Simulation summary

Sc3In2Al2N7 (space group R-3m)
functional: optB88-vdW
calculated band gap: 0.74 eV

CoPt (space group P4/nmm)
functional: PBEsol
longitudinal speed of sound in a polycrystal: 5.032 km/s
transverse speed of sound in a polycrystal: 2.664 km/s
elastic Debye temperature: 378.1 K

Ba5Sb4O15 (space group P-3m1)
functional: r2SCAN+D3(BJ)
mean electron effective mass: 0.23 m_e

L12 FePd3 (space group Pm-3m), biaxially strained by +1.5% in the (110) plane
functional: r²SCAN
volume: 14.6 Å³/atom

TaAu (space group P4/nmm), +2.4% uniaxial strain along [100], other dimensions held
functional: EAM (force field)
energy relative to the unstrained cell: 6.087 meV/atom
uniaxial stress, positive in tension: 4.339 GPa

MnNiPdO6 (space group P312)
functional: PBEsol
remark: doubtful: it includes the strain energy of another functional's geometry
formation energy: -0.97 eV/atom

L12 CrPt3 (space group Pm-3m)
functional: MACE-MPA-0 (machine-learned potential)
remark: without LO-TO splitting
highest zone-center phonon frequency: 184 cm-1

RuPd5 (space group P-62m), uniaxial [11-20] strain of +1.5%
functional: LDA
density of states within about 0.2 eV of the Fermi level: 1.948 states/eV per atom

Ag2S3 (space group Fdd2)
functional: PBEsol
formation energy: 0.19 eV/atom

RbRhSe2 (space group R-3m)
functional: GW (G0W0@HSE06)
calculated smallest direct gap: 2.223 eV

Pt5Pb (space group Cmmm)
functional: HSE06
calculated band gap: 0.00 eV

CaIr2SiP (space group I4mm)
functional: BEEF-vdW
calculated band gap: 0.00 eV

lanthanum yttriate (LaYO3) (space group P3m1), biaxially strained by -0.75% in the (0001) plane
functional: sX-LDA
calculated band gap: 5.31 eV

MgGaAlSeS2Te (space group P1)
functional: r²SCAN
remark: doubtful
hole mass (harmonic mean over directions): 1.142 m_e

gamma-magnesium silver antimonide
functional: PBEsol
volume: 22.6 Å³/atom
measured: MgAgSb (I-4c2): volume 22.27 Å³/atom (diffraction)

CuAl4 (space group R-3m)
functional: r²SCAN
lowest optical phonon at the zone centre (negative if imaginary): 97.28 cm⁻¹